Crystal & Space group & System & observed & Theory & Remark & Result \\
\hline
Ag2CuSn & Fm-3m & - & - & DFT (LDA) & - & density of states within about 0.2 eV of the Fermi energy 0.221 states/eV per atom; average vF 11.71 10⁵ m/s \\
Li2BrI & P4/mmm & - & - & PBEsol+D3 & - & shear modulus (VRH average) 20.68 GPa; VRH-averaged elastic modulus E 50.40 GPa; C11 56.75 GPa; C12 17.65 GPa; C13 13.72 GPa \\
Ge2Bi2Se5 & Cm, no. 8 & - & - & HSE12 & - & calculated band-gap energy 0.77 eV \\
Sn6Si3C & I-4m2, no. 119 & - & - & BLYP & doubtful: it includes the strain energy of another functional's geometry & enthalpy of formation 0.46 eV/atom \\
AgTi & Fd-3m, no. 227 & - & AgTi (P4/nmm): formation enthalpy -3.199 kJ/mol, or -0.01658 eV/atom (powder, direct synthesis calorimetry) & DFT-r2SCAN & - & enthalpy of formation 0.23 eV/atom \\
CdUBa2O6 & Fm-3m, no. 225 & - & - & DFT-HSE06 & - & calculated band-gap energy 3.75 eV \\
Li7Cu & C2/m & - & - & DFT-PBEsol & - & incompressibility 16 GPa \\
C8H20AsLiO4 & C2/c, no. 15 & under 12 GPa & - & r2SCAN+rVV10 & - & highest spin moment of any atom 0.759 Bohr magnetons \\
SnC & P3m1, no. 156 & - & - & MS-PBEl & doubtful: it includes the strain energy of another functional's geometry & enthalpy of formation 0.80 eV/atom \\
PbTe & Pm-3m & at 4.5 GPa & PbTe (Fm-3m) at ambient pressure: density 8.2379 g/cm³ (single crystal, 303.2 K) & DFT-r2SCAN & - & lattice parameter a 3.873 Å; ρ_calc 9.570 g/cc; average nearest-neighbor distance 3.354 Å; minimum distance from Te to its nearest neighbors 3.354 Å; longest Te–X distance (X = first-shell neighbor) 3.354 Å; volumetric strain -8.394 % \\
ordered Hf1.5Zr0.5InC & P-6m2, no. 187 & - & - & PET-OMat-S (machine-learned potential) & - & incompressibility 121 GPa \\
Mg7CuO8 & R-3m & at 15 GPa & - & mBEEF & - & net magnetic moment μ 0.06 μB per atom \\
PtS2Cl6 & P-1, no. 2 & - & a = 4.339, b = 6.821, c = 8.174 Å (on the paper's own axes) & r2SCAN+D3(BJ) & - & lattice parameter a 4.947 Å; lattice parameter b 5.980 Å; c-axis length 7.958 Å; ρ_calc 3.511 g/cc; average nearest-neighbor distance 2.114 Å; minimum distance from Pt to its nearest neighbors 2.266 Å \\
V5C4N & R-3m, no. 166 & at the lattice parameters of Nb5C4N & - & PBEsol+DMFT & - & long-time d-shell moment in the paramagnet (maximum over sites) 0.548 Bohr magnetons; largest instantaneous d-shell magnetic moment 1.881 Bohr magnetons; quasiparticle mass enhancement 1/Z 1.475 \\
NbTaO5 & Pm, no. 6 & (001) biaxial strain, ε = +2.4% & - & DFT-r2SCAN & - & atomic volume 14.3 Å^3/atom \\
cubic CaSiO3 perovskite & Pm-3m, no. 221 & (001) biaxial strain, ε = -1.5% & unstrained CaSiO3 (P-1): volume 13.36 Å³/atom (diffraction) & WC & - & atomic volume 9.1 Å^3/atom \\